According to hybrid DFT (HSE06), Ba3GeS4O (space group R3m) has an average electron effective mass of 0.64 m₀.
According to DFT (PBEsol), HfTi2Os3Al6 (space group Imm2) (remark: without LO-TO splitting) has an ω_max(Γ) of 401 cm^-1.
According to hybrid DFT (HSE06), Gd3AlC (space group Pm-3m) has a net spin moment of 4.24 μB per atom.
At the DFT (PBEsol) level, Ga3AlN3As (space group Pm) shows a mean first-shell distance at the Ga site of 1.986 Å.
According to AM05, CsNa2Bi (space group Fm-3m) has a bulk modulus of 15 GPa.
According to DFT (PBEsol), CaBe (space group Pmma) (remark: doubtful: the cell and its end members may not have kept one structure) has an enthalpy of mixing ΔH_mix with respect to pure P63/mmc beryllium and P63/mmc calcium of 359.2 meV atom⁻¹.
At the r²SCAN+D3(BJ) level, Zn3Al2S5Se (space group R3) shows a hole conductivity effective mass (directional harmonic mean) of 1.239 m₀.
According to hybrid DFT (HSE06), MoB3 (space group C2/m) has an E_form of -0.24 eV atom⁻¹.
At the r²SCAN+rVV10 level, TaAgAl (space group Imma) shows a volume per atom of 16.1 Å3/atom.
At the hybrid DFT (HSE06) level, Cd2MgZn3Se6 (space group P1) shows a calculated minimum vertical band gap of 2.194 eV.
According to DFT (LDA), MgGa2SnAs4 (space group I-42m) (remark: doubtful: it includes the strain energy of another functional's geometry) has an E_form of -0.29 eV atom⁻¹.
Experimentally, unstrained CuSbS2 (Pnma) has a thermal conductivity of 1.5 W/(m K) (300 K). At the PET-OMat-S (machine-learned potential) level, chalcostibite CuSbS2 (space group Pnma) (-1% uniaxial strain along [001]) shows a mean phonon thermal conductivity κph at a temperature of 300 K of 2.570 W m⁻¹ K⁻¹ and a κl,avg (300 K, no isotope scattering) of 2.576 W m⁻¹ K⁻¹.
At the DFT (PBEsol) level, RbSr2TlI6 (space group R3) shows a C33 of 15.79 GPa, a C44 of 5.73 GPa, a max. Γ phonon freq. (computed cell) of 123.2 cm^-1, an isotropic Poisson ratio (VRH) of 0.379, an aggregate compressional wave velocity VP of 2.176 km s⁻¹ and a shear sound speed (polycrystalline) of 0.962 km s⁻¹.
Experiment gives unstrained Si3N4 (c (cubic), Fd-3m) a band gap of 4.8 eV. At the hybrid DFT (HSE06) level, beta-Si3N4 (space group P63/m) (+1.5% biaxial strain in the (0001) plane) shows a calculated band gap of 5.87 eV.
At the hybrid DFT (HSE06) level, ordered Hg0.25Zn0.75Se0.25Te0.75 (space group Pmm2) shows a calculated band gap of 1.19 eV.
As measured, NbAs (I41md) has a volume of 17.39 Å³/atom (diffraction). At the DFT (PBEsol) level, NbAs (space group I4_1md) shows a volume per atom of 17.2 Å3/atom.
At the hybrid DFT (HSE06) level, ordered CdSe0.75Te0.25 (space group R3m) shows a calculated minimum vertical band gap of 0.901 eV.
According to DFT (PBEsol), CsHS (space group P21/m) has a lowest zone-center optical phonon frequency (negative if imaginary) of 14.37 cm^-1, a ⟨ε∞⟩ of 2.985 and a n_avg (long-wavelength limit, mean over directions) of 1.728.
According to hybrid DFT (HSE06), BiGaO3 (space group Cm) has an E_form of -1.56 eV atom⁻¹.
At the DFT (PBEsol) level, ScCo4Zn (space group F-43m) shows a C44 of 72.10 GPa, a highest spin magnetic moment among all atomic sites of 1.221 Bohr magnetons, an isotropic Poisson ratio (VRH) of 0.341, an aggregate compressional wave velocity VP of 5.540 km s⁻¹, a shear sound speed (polycrystalline) of 2.724 km s⁻¹ and a Debye temperature from elastic constants of 394.3 K.
According to DFT (r2SCAN), BaCdF4 (space group Cmc21) (remark: without LO-TO splitting) has an ω_max(Γ) of 431 cm^-1.
At the N12-SX level, β-CoGa (biaxially strained by +2% in the (111) plane) shows an average DOS within approximately ±0.2 eV of the Fermi level of 0.258 states/eV per atom, an average Fermi velocity of 4.747 10⁵ m/s, an energy relative to the unstrained structure of 10.31 meV atom⁻¹ and a mean biaxial stress (tension positive) of 7.468 GPa.
According to hybrid DFT (HSE06), BaNiZnAl2 (space group I4mm) has a bulk modulus of 39 GPa.
At the DFT (LDA) level, La2AsO2 (space group I4/mmm) shows a volume per atom of 20.3 Å3/atom.